Computed values

When InPS2Se2 (space group P1) is calculated with evGW0@r²SCAN, the calculated E_g^dir is 3.362 eV.
We ran DFT-r2SCAN on Sc5IrIn4 (space group P4/mmm) and found that its D(E) averaged from about 0.2 eV below to about 0.2 eV above E_F is 0.774 states/eV per atom.
We ran DFT-PBEsol on Cd7MgS6Se2 (space group P3m1) and found that its formation energy is -0.69 eV per atom.
When AgIn6Bi (space group P4/mmm) is calculated with r²SCAN+SOC, the D(E) averaged from about 0.2 eV below to about 0.2 eV above E_F is 0.419 states/eV per atom.
We ran DFT-r2SCAN on trilayer nickelate La4Ni3O8 (at p = 2 GPa) and found that its volume is 13.4 Å^3/atom. Experiment gives La4Ni3O8 (I4/mmm) at ambient pressure a volume of 13.72 Å³/atom (diffraction).
We ran mBEEF on V3SbRh12 (space group Im-3m) and found that its calculated electronic band gap is 0.00 eV.
When RuNiSi (space group P4/nmm) is calculated with DFT-HSE06, the calculated electronic band gap is 0.00 eV.
When Mg8TiSi3Se16 (space group Pm) is calculated with DFT-HSE06, the calculated E_g^dir is 2.735 eV.
When Sr2ZnH6 (space group I4/mmm) is calculated with DFT-PBEsol, the volume is 11.3 Å^3/atom.
We ran DFT-HSE06 on ZnWO4 (space group P2/c) and found that its calculated E_g^dir is 4.355 eV.
We ran DFT-HSE06 on Rb2MnFeC6N6 (space group Fm-3m) and found that its net magnetization is 0.06 Bohr magnetons per atom.
We ran DFT-PBEsol on Ba2Na2Te2Se (space group C2/m) and found that its formation energy is -1.38 eV per atom.
We ran SevenNet-l3i5 (machine-learned potential) on Sc5Co4Sb (space group P4/mmm) and found that its bulk modulus B_0 is 104 GPa.
When C26H12Se8 (space group P-1) (keeping the C26H12S8 lattice) is calculated with DD-RSH-CAM, the calculated electronic band gap is 2.19 eV.
When Ti3SnN (space group Cmcm) is calculated with DFT-PBEsol, the length of lattice vector a is 3.097 angstrom, the b is 11.27 angstrom, the cell parameter along the c axis is 8.373 angstrom, the crystal density is 6.278 g/cm3 and the mean nearest-neighbour distance is 2.211 angstrom.
When Cd3Zn2Se3Te2 (space group R3m) (at 4 GPa) is calculated with MACE-MPA-0 (machine-learned potential), the volume is 22.4 Å^3/atom.